CaRuIrGa2 (P4/nmm); r²SCAN; magnetic moment 0.20 μ_B/atom
triclinic PdCl5 (P-1, #2); r²SCAN+rVV10; magnetic moment 0.00 μ_B/atom
monoclinic C12H8N2O6U (Cc, #9); r²SCAN+rVV10; magnetic moment 0.00 μ_B/atom
La4RhAl (F-43m); r²SCAN; magnetic moment 0.11 μ_B/atom
monoclinic PaCsBr4 (C2/m, #12); r²SCAN+rVV10; magnetic moment 0.33 μ_B/atom
Sc8Ag2In (C2/m); r²SCAN; magnetic moment 0.00 μ_B/atom
tetragonal In2Ni9V (P4/mmm, #123); r²SCAN; magnetic moment 0.06 μ_B/atom
tetragonal Ga2Co3 (P4/mmm, #123); r²SCAN; magnetic moment 0.48 μ_B/atom
monoclinic IrRbF5 (C2/c, #15); r²SCAN; magnetic moment 0.00 μ_B/atom
monoclinic Cr3AuO8 (C2/m, #12); r²SCAN+U; magnetic moment 0.00 μ_B/atom
tetragonal FeLiF6 (P42nm, #102); r²SCAN+U; magnetic moment 0.38 μ_B/atom
hexagonal CuMgGd (P-62m, #189); r²SCAN; magnetic moment 2.67 μ_B/atom [experimental value: saturation moment per atom 2.433 μB (powder, 3 K, vibrating-sample magnetometry at 80 kOe)]
monoclinic CrMg2I6 (C2/m, #12); r²SCAN+U+rVV10; magnetic moment 0.00 μ_B/atom
orthorhombic GaCuV2 (Pmmm, #47); r²SCAN; magnetic moment 0.00 μ_B/atom
monoclinic IrZrSc3 (C2/m, #12); r²SCAN; magnetic moment 0.08 μ_B/atom
cubic PdZnCs2F6 (Fm-3m, #225); r²SCAN; magnetic moment 0.00 μ_B/atom
AgV4S8 (Pm); r²SCAN+rVV10; magnetic moment 0.00 μ_B/atom
tetragonal In3MgSc12 (P4/mmm, #123); r²SCAN; magnetic moment 0.46 μ_B/atom
tetragonal Au2Yb (I4/mmm, #139); r²SCAN; magnetic moment 0.00 μ_B/atom
monoclinic MoNaF6 (C2/m, #12); r²SCAN+U; magnetic moment 0.12 μ_B/atom
K2PbCoO4 (I-4); r²SCAN+U; magnetic moment 0.38 μ_B/atom
Mg3FeCr8O16 (P1); r²SCAN+U; magnetic moment 0.00 μ_B/atom
K2NiCl2F2 (C2/m); r²SCAN+U; magnetic moment 0.29 μ_B/atom
orthorhombic IrRh2Cr (Ama2, #40); r²SCAN; magnetic moment 0.00 μ_B/atom